Simulation summary

Task: estimate the r2SCAN meta-GGA result for Sc2ZrPdPt2 (C2/c, no. 15) (+2% biaxial strain in the (001) plane, other dimensions held).
Answer: mean distance to the closest neighbouring atom 2.779 Å, shortest center-to-vertex distance in the Zr coordination polyhedron 2.764 Å and longest Zr–X distance (X = first-shell neighbor) 2.823 Å

Experimentally, NaNO3 (R-3c) has a volume of 12.50 Å³/atom (diffraction).
Q: What does MACE-MPA-0 (machine-learned potential) give for NaNO3 (Pmmn, no. 59)?
A: The V/N is 13.4 A^3/atom.

Q: What does DFT (PBEsol) give for Sr2MgSe3 (P-3m1, no. 164)?
A: The C13 is 34.15 GPa, the C33 is 86.00 GPa, the C44 is 35.37 GPa, the Poisson's ratio (Voigt–Reuss–Hill average) is 0.263, the v_L (polycrystal) is 4.396 km/s and the v_t (polycrystal) is 2.494 km/s.

Q: What does optB86b-vdW give for TaPt2S3Se3 (P3m1, no. 156)?
A: The density of states within about 0.2 eV of the Fermi energy is 0.257 states/eV per atom.

Q: What does DFT (PBEsol) give for GaSbTe3 (P21/m)?
A: The formation energy is -0.12 eV atom⁻¹.

Task: estimate the HSE12s result for NaFe2BiO6 (R3).
Answer: largest local magnetic moment (spin contribution) 4.157 Bohr magnetons

Q: What does HSE06 hybrid DFT give for SrScPO (Pmc21, no. 26)?
A: The V/N is 23.8 A^3/atom.

Task: estimate the PET-OMat-S (machine-learned potential) result for Ti3MoC2As2 (P3m1, no. 156).
Answer: modulus of rigidity (Hill average) 106.9 GPa, polycrystalline Young's modulus (Hill) 267.6 GPa, C11 285.1 GPa, C12 115.3 GPa, C13 126.0 GPa and C33 313.3 GPa

Task: estimate the DFT (PBEsol) result for Be3CdZn2Se6 (P3m1).
Answer: static relative permittivity 9.2

Q: What does DFT (PBEsol) give for BaZnS2O8 (R-3, no. 148) (remark: doubtful)?
A: The hole effective mass m_h* harmonically averaged over directions is 2.994 mₑ.

Task: estimate the DFT (PBEsol) result for CaAg2Se2 (P-3m1, no. 164).
Answer: calculated band gap E_g 0.48 eV

Q: What does HSEsol give for ordered In0.25Al0.75P0.75As0.25 (Pmm2, no. 25) (on the lattice of GaAl3P3As)?
A: The calculated band gap E_g is 1.86 eV.

Q: What does r2SCAN meta-GGA give for Ba2GaO3Br (P4/nmm) (on the lattice of Ba2InO3Br)?
A: The mean distance to the closest neighbouring atom is 2.382 Å and the mean Ga-site bond distance (CN = 5) is 2.093 Å.

Q: What does DFT (PBEsol) give for Pd6AgAu3Sn2 (Cm)?
A: The lowest zone-center optical phonon frequency (negative if imaginary) is 51.77 cm⁻¹.

As measured, ZrO2 (P42/nmc) at ambient pressure has a volume of 11.13 Å³/atom (diffraction).
Task: estimate the SCAN+rVV10 result for ZrO2 (P42/nmc) (at 20 GPa).
Answer: V/N 10.3 A^3/atom

Q: What does BEEF-vdW give for CsCaP (P4/nmm, no. 129)?
A: The bulk modulus B is 21 GPa.

Q: What does mTASK give for HgPbSe2 (Cm, no. 8) (at 4 GPa)?
A: The calculated band gap E_g is 1.29 eV.

Task: estimate the optB88-vdW result for Lu2AsBi (R-3m, no. 166) (remark: without LO-TO splitting).
Answer: ω_max(Γ) 168 cm⁻¹

Task: estimate the r2SCAN meta-GGA result for MgTiRhGa (F-43m).
Answer: bulk modulus B 143 GPa

Q: What does HSE03 give for NbVAu2 (P4/mmm, no. 123)?
A: The calculated band gap E_g is 0.00 eV.

Q: What does PET-OMat-S (machine-learned potential) give for Cs2PbClI4Br (I4mm, no. 107) (remark: doubtful: it relaxed to a cell whose proportions differ from the given one's by over 8%)?
A: The formation energy is -1.11 eV atom⁻¹.

Task: estimate the HSE06 hybrid DFT result for Ba2CuAl2 (R-3m, no. 166).
Answer: calculated band gap E_g 0.00 eV

Q: What does r2SCAN meta-GGA give for Nb8Mn (I4/mmm, no. 139) (remark: without LO-TO splitting)?
A: The ω_max(Γ) is 224 cm⁻¹.

Task: estimate the optB88-vdW result for Rh2CuZn3 (Cmmm, no. 65) (on the lattice of Rh2AgZn3).
Answer: density of states within about 0.2 eV of the Fermi energy 0.195 states/eV per atom